Calculated properties

HSEsol run on ordered Sb₂Se₀.₅Te₂.₅ [P2/m, No. 10], freestanding sheet, N = 2 layers finished: EA = 4.5 eV
DFT-r2SCAN run on Al3PAs2 [P3m1], (11-20) surface, 6.0 Å film finished: EA = 5.0 eV
DFT-PBEsol run on zinc metasilicate (100) [C2/m, No. 12], thickness t = 11.8 Å finished: EA = 4.9 eV
DFT-PBE run on indium oxide, (0001)-oriented film, ~10 Å thick, outermost In replaced by Y finished: EA = 1.8 eV
DFT-PBE run on 2H-copper gallium oxide (112̄0) [P6₃/mmc, No. 194], thickness t = 6.0 Å finished: EA = 4.2 eV
DFT-HSE06 run on wurtzite SiGe [P63mc], (11-20) surface, 11.9 Å film, hydrogen-capped finished: EA = 3.1 eV
DFT-HSE06 run on gallium antimonide-I (110), thickness t = 8.6 Å finished: EA = 3.7 eV; vs measured: electron affinity 4.06 eV (single crystal, (110) face, photoelectric threshold minus gap)
PBEsol+D3 run on PbCl2-type barium chloride (010), thickness t = 7.0 Å finished: EA = 2.1 eV
PBE+D3(BJ) run on Cd2HgSSe2 [Imm2], (100) surface, 6.4 Å film finished: EA = 4.3 eV
HSE03 run on BaPbSn₂F₈, Va_F⁰ center (site 4 of 4) in a sheet, 24 atoms/cell (remark: doubtful) finished: EA = 2.0 eV
DFT (LDA) run on PbSiGe₂ (100) [Pmn2₁, No. 31], thickness t = 8.4 Å finished: EA = 4.7 eV
DFT-PBE run on GaAlAsBi (112̄0) [R3m, No. 160], thickness t = 10.8 Å finished: EA = 4.2 eV
PBE+D3 run on indium monoselenide [R3m, No. 160], freestanding sheet, N = 3 layers finished: EA = 4.6 eV; vs measured: InSe (layered, R3m): electron affinity 4.45 eV (few layers)
DFT-HSE06 run on 2H-WTe2 [P63/mmc], sheet, 3 layers finished: EA = 3.6 eV
DFT-HSE06 run on AlB₃N₄ (112̄0) [P3m1, No. 156], thickness t = 6.8 Å finished: EA = 2.7 eV
PBE0@PBE run on N-phase sodium niobate (112̄0), thickness t = 10.8 Å finished: EA = 2.9 eV
DFT-HSE06 run on In₃PAs₂ (010) [Imm2, No. 44], thickness t = 19.2 Å finished: EA = 4.0 eV
DFT-PBE run on rock-salt PbSe [Fm-3m], (001) surface, 6.2 Å film finished: EA = 3.2 eV; vs measured: PbSe (Fm-3m): electron affinity 4.2 eV
SCAN run on ordered In₀.₂Ga₀.₄Al₀.₄P (100) [Imm2, No. 44], thickness t = 5.9 Å finished: EA = 5.1 eV
TPSS run on SrMg₂Bi₂ (112̄0) [P3̄m1, No. 164], thickness t = 9.6 Å finished: EA = 3.1 eV
DFT (LDA) run on Si2CGe [P3m1], (11-20) surface, 6.9 Å film finished: EA = 4.4 eV
rSCAN run on CuPt-type In₀.₅Ga₀.₅P (112̄0), thickness t = 6.0 Å finished: EA = 4.8 eV
PW91 run on BN [P-6m2], sheet, 3 layers finished: EA = 1.4 eV; vs measured: BN (cubic, F-43m): electron affinity -0.3 eV
DFT-HSE06 run on ordered Zr₀.₅Ti₀.₅O₂ (100) [I4̄m2, No. 119], thickness t = 7.7 Å finished: EA = 3.1 eV